{"compound": "sodium bromate (NaBrO3)", "space_group": "P2_13, no. 198", "experimental value": "bulk modulus = 29.96 GPa (cubic, single crystal, 298 K, Hill average of single-crystal constants, adiabatic, ultrasonic pulse)", "method": "PBE", "bulk modulus [GPa]": 24}
{"compound": "Na2Ga2GeS6", "space_group": "Fdd2", "experimental value": "band gap = 3.29 eV (orthorhombic)", "method": "PBEsol", "calculated band gap [eV]": 2.67}
{"compound": "frohbergite (iron ditelluride)", "experimental value": "a = 5.26 Å (ε, oP6, on the paper's own axes)", "method": "PBE", "lattice constant a [Å]": 5.255, "lattice constant b [Å]": 6.254, "lattice constant c [Å]": 3.893}
{"compound": "ZrSnS3", "space_group": "Pnma, no. 62", "method": "r2SCAN+D4", "remark": "the highest polar mode's", "TO phonon at Γ [cm⁻¹]": 335}
{"compound": "defect stannite HgIn2Te4", "experimental value": "HgIn2Te4 (I-4): volume = 33.81 Å³/atom (diffraction)", "method": "r2SCAN+D3", "volume [Å³/atom]": 35.1}
{"compound": "Na3Li(SO4)2·6H2O", "space_group": "R3c, no. 161", "method": "r2SCANh", "volume [Å³/atom]": 9.4}
{"compound": "Ti2Ga", "space_group": "P6_3/mmc, no. 194", "experimental value": "a = 4.514 Å (B8_2 (Ni2In type))", "method": "BLYP", "lattice constant a [Å]": 4.583, "lattice constant c [Å]": 5.524}
{"compound": "marcasite-type osmium diphosphide", "experimental value": "formation enthalpy = -31.5 kcal/mol (298 K)", "method": "revTPSS", "formation energy [eV/atom]": -0.50}
{"compound": "trirutile zinc tantalate", "method": "PBE", "lattice constant a [Å]": 4.796, "lattice constant c [Å]": 9.246}
{"compound": "B6O", "space_group": "R-3m", "experimental value": "volume = 7.37 Å³/atom (diffraction)", "method": "r2SCAN+D3", "volume [Å³/atom]": 7.2}
{"compound": "rhombohedral boron carbide", "method": "vdW-DF3-opt2", "elastic constant C33 [GPa]": 523, "elastic constant C44 [GPa]": 142, "elastic constant C66 [GPa]": 191}
{"compound": "alpha-copper(I) thiocyanate", "method": "r2SCAN+D4", "formation energy [eV/atom]": 0.14}